Calculated properties

Calculations on ordered Si₀.₅Ge₀.₅ (P6̄m2) with MS2 yield a cell volume per atom of 21.4 Å³/atom.
Calculations on SrPdH₆ (R3̄m) (-1.5% uniaxial strain along [0001]) with DFT (r2SCAN) yield a static εr of 12.5.
Calculations on LT-ZrMo₂O₈ (+1% uniaxial strain along [001]) with DFT (r2SCAN) yield a first-shell Mo bond distance (max.) of 1.811 Å and an average strain perpendicular to the loading direction of -0.295 %.
Calculations on PdMnO₂ (R3̄m) with hybrid DFT (HSE06) yield a cell volume per atom of 11.7 Å³/atom.
With DFT (r2SCAN), we obtain for thortveitite (Sc₂Si₂O₇) (C2/m) (at 12 GPa) a unit cell dimension a of 6.428 Å, a b-axis length of 8.235 Å, a cell length c of 4.604 Å, a ρ of 3.594 g/cm3, an average distance from each atom to its closest neighbor of 1.687 Å and a shortest Sc nearest-neighbour distance of 2.047 Å. As measured, Sc2Si2O7 (C2/m) has a = 6.503, b = 8.498, c = 4.682 Å (structure refinement, on the paper's own axes). As measured, Sc2Si2O7 (C2/m) at ambient pressure has a density of 3.39 g/cm³.
Calculations on Ti4Te3Se (C2) with DFT (LDA) (remark: doubtful: it includes the strain energy of another functional's geometry) yield a formation energy of -0.78 eV per atom.
With r2SCAN+rVV10, we obtain for Cu₅InP (P4/mmm) a cell volume per atom of 13.5 Å³/atom.
With PET-OMAD-S (machine-learned potential), we obtain for TiMo2N (P4/nmm) a bulk modulus B0 of 252 GPa.
Calculations on ordered GaP₀.₂₅As₀.₂₅Sb₀.₅ (Pmm2) with SevenNet-0 (machine-learned potential) (remark: without LO-TO splitting) yield a highest-frequency Γ mode without LO–TO splitting of 295 1/cm.
Calculations on PbZn₃TeSSe₂ (Cm) with hybrid DFT (HSE06) yield a mean nearest-neighbour (NN) distance of sulfur for a coordination number of 3 of 2.380 Å and a mean nearest-neighbour (NN) distance of tellurium for a coordination number of 3 of 2.701 Å.
With PET-OMat-S (machine-learned potential), we obtain for CsCd₄P₃ (P4/mmm) a bulk modulus B0 of 27 GPa.
With DFT (r2SCAN), we obtain for Cu₂AgB (R3m) a cell volume per atom of 12.0 Å³/atom.